Task: estimate the DFT (PBEsol) result for HfCoPt2 [P4/mmm, no. 123] (remark: doubtful: it relaxed to a cell whose proportions differ from the given one's by over 8%).
Answer: net magnetization 0.21 μ_B/atom

Task: estimate the DFT (PBEsol) result for Nb5Cr [Cmmm] (at 5 GPa) (remark: without LO-TO splitting).
Answer: highest-frequency Γ mode without LO–TO splitting 257 cm^-1

Task: estimate the PET-MAD-S 1.6 (machine-learned potential) result for Ag2CdSnBr6 [R3].
Answer: second-order elastic constant C44 7.07 GPa, Poisson's ratio νH in the Hill approximation 0.409, speed of sound (longitudinal, polycrystalline) 2.882 km/s, polycrystalline shear wave velocity 1.128 km/s and Debye temperature derived from elastic moduli 123.2 K

Q: What does r2SCAN+SOC give for K2AuBrCl3 [Amm2, no. 38]?
A: The heat of formation is -1.42 eV/atom.

Task: estimate the SG4 result for InGaAsSb [Pmm2, no. 25] (-4.5% strain applied along the [100] axis) (remark: without LO-TO splitting).
Answer: highest-frequency Γ mode without LO–TO splitting 240 cm^-1

Q: What does PET-OMat-S (machine-learned potential) give for ZrPd6In [P4/mmm, no. 123]?
A: The second-order elastic constant C44 is 80.77 GPa, the Poisson's ratio νH in the Hill approximation is 0.319, the speed of sound (longitudinal, polycrystalline) is 4.671 km/s, the polycrystalline shear wave velocity is 2.409 km/s and the Debye temperature derived from elastic moduli is 316.1 K.

Task: estimate the PET-MAD-S 1.6 (machine-learned potential) result for NaRhSSe [R3m, no. 160] (remark: without LO-TO splitting).
Answer: highest-frequency Γ mode without LO–TO splitting 305 cm^-1

Task: estimate the DFT (r2SCAN) result for HfHgTe2 [R-3m, no. 166].
Answer: heat of formation -0.68 eV/atom

Task: estimate the Stillinger-Weber (force field) result for Cd3Se2Te [P3m1, no. 156].
Answer: lowest ω_opt(Γ) (< 0 if imaginary) 52.04 cm^-1

Task: estimate the PBEsol+SOC result for TaAu [P4/mmm, no. 123].
Answer: calculated bandgap 0.00 eV

Q: What does DFT (r2SCAN) give for Hg4SSeTe2 [R3m, no. 160]?
A: The heat of formation is -0.19 eV/atom.

Q: What does SOGGA give for Mg4Bi2AsPO12 [Amm2, no. 38] (6 GPa)?
A: The cell volume per atom is 11.9 Å³/atom.

Task: estimate the DFT (r2SCAN) result for MoPdGe [P-62m, no. 189].
Answer: cell volume per atom 15.1 Å³/atom

Q: What does PBEsol+SOC give for Ir7Ga [Fm-3m, no. 225] (remark: doubtful: it includes the strain energy of another functional's geometry)?
A: The heat of formation is -0.08 eV/atom.

Q: What does hybrid DFT (HSE06) give for Ta3NbAs4O4 [P1, no. 1]?
A: The cell volume per atom is 15.5 Å³/atom.

Task: estimate the DD-r2SCANH result for HgCdC4N4S4 [I-4, no. 82].
Answer: calculated direct gap Eg,dir 4.972 eV
Measurements on it find a band gap of 3.27 eV.

Task: estimate the r2SCAN+rVV10 result for Zr6N2O [P-31m, no. 162].
Answer: near-Fermi-level density of states (DOS, window half-width ≈ 0.2 eV) 0.736 states/eV per atom

Q: What does vdW-DF2 give for ZrIr2Ga [P4/mmm, no. 123]?
A: The cell volume per atom is 17.4 Å³/atom.

Task: estimate the r2SCAN+D3(BJ) result for GaB3N2Sb2 [Imm2, no. 44].
Answer: heat of formation 0.43 eV/atom

Task: estimate the DFT (r2SCAN) result for Pb2O3 [P2_1/c, no. 14].
Answer: lowest ω_opt(Γ) (< 0 if imaginary) 40.66 cm^-1, one-third of the trace of the high-frequency dielectric tensor 6.519 and directionally averaged long-wavelength refractive index 2.553

Q: What does DFT-LDA give for SrLaCo2N2 [P-4m2] (remark: doubtful: it includes the strain energy of another functional's geometry)?
A: The heat of formation is -0.89 eV/atom.

Q: What does HSE06+D3 give for C2INO [P-1, no. 2] (8 GPa)?
A: The calculated direct gap Eg,dir is 1.746 eV.

Q: What does DFT (PBEsol) give for Mg3Y2Mn [P4/mmm]?
A: The cell volume per atom is 23.3 Å³/atom.

Task: estimate the HSE12 result for ZnZrTa [Cmme, no. 67] (at the lattice parameters of MgZrTa).
Answer: calculated bandgap 0.00 eV